Formula & Space group & Case & Functional & Remark & Mean atomic volume [A^3/atom] & experiment \\
\hline
Na₂CuAs & Cmcm, #63 & uniaxial strain ∥ [001]: -2% & DFT-r2SCAN & - & 21 & - \\
tetragonal HfO₂ & - & 7.5 GPa & PET-OMat-S+D3(BJ) (machine-learned potential) & - & 11 & HfO2 (P21/c) at ambient pressure: volume 11.53 Å³/atom (diffraction) \\
LaPtIrP2 & I-4m2 & - & DFT-HSE06 & - & 18 & - \\
chalcopyrite CuGaTe₂ & - & - & DFT-HSE06 & - & 28 & - \\
Al6PAs5 & P-4m2 & - & GFN1-xTB (tight binding) & - & 22 & - \\
Ru2PdAl2 & Fmm2 & - & AM05 & - & 14 & - \\
WMnCrAl & F-43m & - & DFT-HSE06 & doubtful & 15 & - \\
NiN & F4̄3m, #216 & - & SOGGA & - & 10 & - \\